Sc3Zn2Ga in P4/mmm, (110) surface, 4.7 Å film; HSEsol; calculated band gap: 0.00 eV
W2S3Se in Pc, sheet, 2 layers; HSE06+D3; calculated band gap: 1.87 eV
(11-20)-oriented CdBeSSe surface in P3m1, 9.5 Å slab; PBEsol+D3(BJ); calculated band gap: 1.73 eV
ordered Sc0.5In0.5N in Pmc21; AM05; calculated band gap: 1.75 eV
USi3 in Pm-3m, (311) surface, 12.0 Å film; r2SCAN; calculated band gap: 0.00 eV; vs experiment: bulk USi3 (Pm-3m): band gap 0 eV (a metal, no gap)
InLa8Mg2 in C2/m; SOGGA; calculated band gap: 0.00 eV
PdFe2Ti3 in P4/mmm; r²SCAN+rVV10; calculated band gap: 0.00 eV
HgZr in P4/mmm; HSE06; calculated band gap: 0.00 eV
Ti3C in Immm; HISS; calculated band gap: 0.00 eV
Al2Ga2InSb5 in Cm; HSE06; calculated band gap: 1.14 eV
Cd4HgTe5 in I-4m2, (100) surface, 9.2 Å film; HSE06; calculated band gap: 1.89 eV; vs experiment: bulk Cd4HgTe5 (alloy, F-43m): band gap 1.05 eV (300 K, optical transmission)
Ba2SeH2 in P-3m1; r2SCAN; calculated band gap: 2.34 eV
AlIn5As4Sb2 in Pm; r²SCAN+rVV10; calculated band gap: 0.00 eV
(11-20)-oriented CoLa2Si surface in R3m, 8.1 Å slab; HSE06 (remark: doubtful: the gap is so narrow that the bands may be crossed or inverted); calculated band gap: 0.02 eV
ordered In0.5Ga0.5As in R-3m; r2SCAN; calculated band gap: 0.00 eV; vs experiment: In0.5Ga0.5As (alloy, F-43m): band gap 0.72 eV (polycrystal, 300 K, direct, n = 5e16 to 2.5e18 cm-3, photoconductivity)
FeRh2In in Fm-3m, (110) surface, 6.5 Å film; PBEsol+DMFT; calculated band gap: 0.00 eV